compound	symmetry	system	theory	remark	result	expt.
zinc-blende VN	F-43m	-	LDA (VWN)	doubtful: it includes the strain energy of another functional's geometry	energy relative to the rocksalt structure 252.1 meV/atom	-
phosgenite-type Pb₂CO₃Br₂	-	at 2.5 GPa	LAK	-	calculated band gap 3.51 eV	-
B2 AuZn	Pm3̄m	-	PBE	-	density of states within about 0.2 eV of the Fermi level 0.240 states/eV per atom; mean Fermi velocity 15.23 10⁵ m/s	-
β-strontium disilicide	I4₁/amd	-2.4% uniaxial strain along [001]	r2SCAN	-	mean transverse strain 0.653 %	-
vanadium(III) chloride	-	free-standing 2D crystal, -1.2% biaxial strain in its plane	BLYP	-	work function 5.82 eV	-
wurtzite ZnSe	P63mc	+3% biaxial strain in the (0001) plane	PBEsol	-	volume 23.4 Å³ per atom	unstrained ZnSe (P63mc): volume 22.39 Å³/atom (diffraction)
HfTiMo2Si4	Pmm2	-	r2SCAN	-	lattice constant a 3.037 Å; lattice constant b 7.835 Å; lattice constant c 5.237 Å; density 7.071 g/cm³; mean distance to the nearest neighbour 2.570 Å	-
Sr2PbTiO6	I4/m	-	SevenNet-0 (machine-learned potential)	-	energy relative to the P4/mmm structure -49.11 meV/atom	-
ScTaCl₈	P2	-	PBE+D3(BJ)	-	shear modulus (Hill average) 6.06 GPa; Young's modulus (Hill average) 15.49 GPa	-
Li₂CuF₄	P2₁/c	-	PBE+U	doubtful	electron effective mass 5.46 electron masses	-
Ni₈In₂Se	P4/mmm	on the lattice of Pd8In2Se	r2SCAN	doubtful	density of states within about 0.4 eV of the Fermi level 0.973 states/eV per atom	-
ordered GaP₀.₅As₀.₅	P3m1	-	r²SCAN+D4	-	calculated smallest direct gap 1.224 eV	GaP0.5As0.5 (alloy, F-43m): smallest direct gap 2.04 eV (polycrystal, 1e+17 carriers per cm³, 300 K, electroreflectance)